DFT results

[r2SCAN, from the Fermi surface] tetragonal InNbO2F (No. 123): average plasma frequency = 3.45 eV
[HSE06, with r2SCAN's spin-orbit correction] triclinic molybdenum(VI) oxide (MoO3) (No. 2), wavelength: 355, thickness: 2000, diameter: 50, bias: 3, gap: HSE06, bands: semilocal: calculated band gap energy E_g of the photodiode material = 2.91 eV
[r2SCAN meta-GGA] cubic Ca4MgIr (No. 216): mean imaginary relative permittivity ε″ due to interband transitions in the 800–2500 nm range = 34.9, spectrally averaged (700–1350 nm) volume-normalised absorption of a small nanosphere in water = 6.9 μm² per μm³, spectrally averaged (400–700 nm) volume-normalised absorption of a small nanosphere in water = 31.8 μm² per μm³
[r2SCAN meta-GGA] cubic BeCr2S4 (No. 227), (311) facet (remark: may be polar): surface energy γ = 1.0 J/m²
[r2SCAN meta-GGA] monoclinic Hf6CN3 (No. 6): formation energy from the elements = -1.4 eV atom⁻¹
[HSE06 hybrid DFT] tetragonal Sr4Al2TaNbO12 (No. 123): atomic volume = 12 Å³/atom
[HSE06 hybrid DFT] monoclinic AgAs2 (No. 12): formation energy from the elements = 0.1 eV atom⁻¹
[r2SCAN+rVV10] tetragonal Hf2MoTe2 (No. 139): density = 10.10 g/cm^3, energy relative to competing phases = 39 meV/atom, atomisation energy per atom = 5.51 eV atom⁻¹, density of states at the Fermi energy = 0.39 per eV per atom
[HSE06 hybrid DFT] rhombohedral ScAl4N5 (No. 160): calculated bandgap energy = 4.2 eV [experiment: Al0.8Sc0.2N (alloy, P63mc): band gap 5.0 eV (film, absorption edge from spectroscopic ellipsometry)]
[r2SCAN meta-GGA] monoclinic silver metasilicate (Ag2SiO3) (No. 14): r2SCAN Boltzmann-transport lattice thermal conductivity κ_l along the best-conducting direction at 300 K = 1.27 W/m-K
[r2SCAN meta-GGA] cubic ZnBe26O27 (No. 216): net magnetization = 0.0 Bohr magnetons per atom
[r2SCAN+rVV10] monoclinic BaSrMg2Zn2P4 (No. 11): bulk modulus = 64 GPa
[r2SCAN meta-GGA] tetragonal Fe2IrAg4Au5 (No. 123): G-modulus = 41 GPa, Young's modulus (Y) = 112 GPa
[HSE06 hybrid DFT] monoclinic PbInSeI (No. 11): calculated minimum direct energy gap = 0.98 eV, calculated band gap in the presence of spin-orbit coupling = 0.58 eV
[r2SCAN+U] monoclinic KBaFeWO5F (No. 5): G-modulus = 55 GPa, Young's modulus (Y) = 143 GPa
[r2SCAN+rVV10] hexagonal tantalum carbide (TaC) (No. 194): G-modulus = 228 GPa, Young's modulus (Y) = 561 GPa [experiment: TaC (Fm-3m): shear modulus 221 GPa, Young's modulus 560 GPa]